[r2SCAN+rVV10] Nb₄Pd in Fmmm: highest plasma frequency of any direction = 7.39 eV, difference between the highest and the lowest plasma frequency = 2.53 eV
[r2SCAN+rVV10] Na₂LiAlF₆ in I4₁/acd: density = 2.81 g/cm³, energy above competing phases = 33 meV/atom, cohesive energy = 4.73 eV/atom
[r2SCAN] La2Cu2I in P-6m2: volume = 27.7 Å³ per atom
[r2SCAN+rVV10] MnSbTe₂Br in P3m1: net moment = 0.00 μB per atom
[HSE06+D3] ordered K₀.₅Na₀.₅H in I4₁/amd: calculated band gap = 4.33 eV
[r2SCAN] ordered Rb₁.₅K₀.₅PdO₂ in C2: density = 5.44 g/cm³, energy above competing phases = 4 meV/atom, cohesive energy = 3.40 eV/atom
[r2SCAN] Hf₃IrAu₂Al₃ in P6̄2m: energy of formation = -0.82 eV per atom
[PBE] Lu₄SnCN₂ in P3m1: energy of formation = -1.10 eV per atom
[HSE06] olivine-type LiInSiO₄: calculated least direct gap = 5.17 eV
[optB86b-vdW] laitakarite (Bi₄Se₃): net moment = 0.00 μB per atom
[r2SCAN] silver diphosphide (AgP₂) in P2₁/c: volume = 18.9 Å³ per atom [experiment: volume 18.76 Å³/atom (diffraction)]
[r2SCAN] ordered Mg₀.₅Cd₀.₅Pd in Fm3̄m: density = 8.86 g/cm³, energy above competing phases = 14 meV/atom, cohesive energy = 3.33 eV/atom, states at Fermi level = 0.38 per eV per atom
[PBE0] cesium arsenate (Cs₃AsO₄) in Imm2: energy of formation = -1.70 eV per atom [experiment: Cs3AsO4 (phase not stated): formation enthalpy -1668.5 kJ/mol, or -2.1616 eV/atom (298.15 K)]
[r2SCAN] K₂GeO₂S in C2/m: density = 2.76 g/cm³, energy above competing phases = 34 meV/atom, cohesive energy = 3.99 eV/atom
[r2SCAN+rVV10] sodium trichloride (NaCl₃) in R3̄m: calculated least direct gap = 2.55 eV
[PBE] ZrTcZn in Cmcm: calculated band gap = 0.00 eV
[optB86b-vdW] orthorhombic germanium selenide: volume = 23.7 Å³ per atom [experiment: volume 22.57 Å³/atom (diffraction)]
[r2SCAN+rVV10] ZnAlSbSe in Pmn2₁: electron mass in the lightest direction = 0.13 mₑ, electron mass in the heaviest direction = 0.16 mₑ, density-of-states mass of the electrons = 0.14 mₑ, electrons' distance to the next band at their edge = 0.40 eV, electrons' least distance to the next band, among the states near their edge = 0.32 eV, hole mass in the lightest direction = 0.13 mₑ
[r2SCAN+rVV10, for one domain at 0 K] Cs₆HgSe₄ in P6₃mc: size of the longitudinal piezoelectric coefficient d along c = 44.6 pC/N
[r2SCAN] La2C2H in C2/c: calculated band gap = 0.00 eV
[r2SCAN, of the electrons alone, at long wavelengths] K3Be4(P3O10)(PO4)2 in P21212: birefringence = 0.010, refractive index = 1.493
[r2SCAN+rVV10, from the optical spectrum] CaCu₄P₂ in R3̄m: plasma energy of the free electrons = 3.24 eV
[r2SCAN+rVV10] Ga₇As₅Se₂Br₂ in Imm2: volume = 24.6 Å³ per atom
[r2SCAN+rVV10] bismuth tungstate (Bi₂WO₆) in I4̄2m: density = 8.28 g/cm³, energy above competing phases = 169 meV/atom, cohesive energy = 5.13 eV/atom [experiment: Bi2WO6 (Pca21): density 9.5 g/cm³]
[r2SCAN with spin-orbit coupling] Hg₃In₂Te₅Br₂ in Imm2: spin splitting at the valence edge in r2SCAN = 41 meV, Rashba coefficient of the valence edge in r2SCAN = 1.29 eV Å, share of the valence edge's spins on one axis in r2SCAN = 96 %, overall share of the valence edge's spins on one axis in r2SCAN = 94 %, spin splitting at the conduction edge in r2SCAN = 32 meV
[r2SCAN+U] LaCo₃O₆ in C2/m: shear modulus = 81 GPa, Young's modulus = 208 GPa
[r2SCAN] Tb₂Mo₂C₃ in C2/m: energy of formation = -0.45 eV per atom
[r2SCAN] LiSbSiO5 in Cc: energy of formation = -2.29 eV per atom
[r2SCAN+rVV10] Pb₂O(SeO₃) in C2/m: density = 7.52 g/cm³, energy above competing phases = 39 meV/atom, cohesive energy = 4.07 eV/atom [experiment: Pb2O(SeO3) (monoclinic): density 6.99 g/cm³ (directly measured density)]
[HSE06] BiSbOS₂ in P2₁/m: calculated band gap = 0.63 eV
[r2SCAN+U] FeO in C2/c: net moment = 0.00 μB per atom
[PBEsol] RaCuTeF in P4/nmm: energy of formation = -1.86 eV per atom